crystal & space group & case & measured & method & remark & result \\
\hline
B20 CoSi & P2$_1$3, #198 & (001) surface, 6.7 Å film & - & PBE & - & E$_{surf}$ 1.90 J m-2 \\
Cd$_2$HfSnO$_6$ & Cm, #8 & - & - & SevenNet-0 (machine-learned potential) & - & V/N 14.1 A^3/atom \\
Ga$_2$Cu & Fm$\bar{3}$m, #225 & (110) surface, 10.2 Å film & - & PBEsol & - & E$_{vac}$ − E$_F$ 4.52 eV \\
VOF & Pmmn, #59 & 2D sheet, 2 layers & - & PBE+D3(BJ) & - & largest atomic spin magnetic moment 1.843 μ_B \\
Ge$_3$Si$_3$N$_8$ & Cc, #9 & neutral N vacancy (V$_{N}$) (site 4 of 8), 28-atom cell & - & PBE & - & cell spin magnetic moment 1 μ_B; largest atomic spin magnetic moment 0.080 μ_B \\
W$_2$MoS$_3$Se$_3$ & Cm, #8 & - & - & SCAN & doubtful: it includes the strain energy of another functional's geometry & formation enthalpy -0.72 eV atom⁻¹ \\
PbSb2O6-type CaSb$_2$O$_6$ & - & - & band gap = 5.0 eV (powder, optical) & HSE06+D4 & - & computed widest DOS gap near the Fermi level E$_F$ 4.782 eV; computed electronic gap between occupied and empty levels 4.782 eV \\
Hg$_4$TiGeSe$_8$ & C2, #5 & neutral Se vacancy (V$_{Se}$) (site 3 of 4), 28-atom cell, from the pure elements & - & LDA & - & energy of formation 1.63 eV \\
GeSb$_2$Se$_2$Te$_2$ & R3m, #160 & - & - & LDA & - & computed band gap 0.37 eV \\
PdTaNbSe$_6$ & Cm, #8 & 2D sheet, 2 layers & - & PBE+D3(BJ) & - & E$_{vac}$ − E$_F$ 5.16 eV \\
BaLaAl$_2$Si$_2$ & P6/mmm, #191 & neutral Si vacancy (V$_{Si}$), 36-atom cell, from the pure elements & - & PBEsol & - & energy of formation 0.52 eV \\
K$_2$ClBr & R$\bar{3}$m, #166 & neutral Cl vacancy (V$_{Cl}$), 28-atom cell & - & PBEsol & - & mean radial displacement of the defect's first coordination shell (positive outward) 0.049 Å; displacement d$_{max}$ of the most displaced host atom 0.052 Å \\
Sc2In2GaN5 & Cm & C substituting for N (site 4 of 5), 1 in 15 & - & r2SCAN & - & lattice parameter along the a axis 10.50 Å; unit-cell parameter b 3.219 Å; lattice parameter c 7.825 Å; average nearest-neighbor distance at the 6-coordinate dopant site 2.287 Å; change in average atomic volume 0.898 % \\
PdNiBi$_2$ & P$\bar{3}$m1, #164 & (11$\bar{2}$0) surface, 4.3 Å film & - & PBEsol & - & E$_{surf}$ 0.79 J m-2 \\
ZnAsS & Pnma, #62 & - & - & LDA & doubtful: it includes the strain energy of another functional's geometry & formation enthalpy -0.34 eV atom⁻¹ \\
Hf2ZrS6 & C2/m & - & - & PBE+D3(BJ) & doubtful & electron band mass 0.58 m_0 \\
CaAl$_2$SnO$_6$ & R$\bar{3}$, #148 & - & - & SevenNet-0 (machine-learned potential) & - & Voigt–Reuss–Hill shear modulus 59.05 GPa; modulus of elasticity (Hill average) 151.1 GPa; single-crystal elastic constant C11 278.8 GPa; single-crystal elastic constant C12 97.68 GPa; single-crystal elastic constant C13 43.97 GPa; single-crystal elastic constant C33 157.0 GPa \\
SiO$_2$ & I$\bar{4}$, #82 & (110) surface, 6.3 Å film & SiO2 (amorphous): electron affinity = 0.9 eV (298 K) & PBE & - & electron affinity 4.71 eV \\
Hf$_2$SSe$_2$Te & P3m1, #156 & neutral Hf vacancy (V$_{Hf}$) (next to 3 Se and 3 Te), 24-atom cell, from the pure elements & - & PET-MAD-S 1.6 (machine-learned potential) & doubtful: it includes the strain energy of another functional's geometry & energy of formation 5.18 eV \\
Sc$_2$Pt$_3$Si$_2$ & Pbam, #55 & (010) surface, 4.3 Å film & - & r2SCAN & - & average nearest-neighbor distance 2.516 Å; film thickness measured between the outermost atomic centers 2.810 Å; minimum nearest-neighbour distance 2.395 Å \\
Zr$_3$C$_2$N & P6$_3$22, #182 & - & - & PBE & - & density of states within about 0.4 eV of the Fermi energy 0.310 states/eV per atom \\
ZrTiSi$_4$ & Amm2, #38 & neutral Si vacancy (V$_{Si}$) (site 2 of 4), 30-atom cell & - & rev-vdW-DF2 & - & density of states within about 0.4 eV of the Fermi energy 0.301 states/eV per atom \\
3C-SiC & - & - & band gap = 2.2 eV (3C, 298 K) & HSE06@PBE & - & computed band gap 2.28 eV \\
Tl2As2TiS6 & P-3 & - & - & MACE-MPA-0 (machine-learned potential) & - & V/N 25.6 A^3/atom \\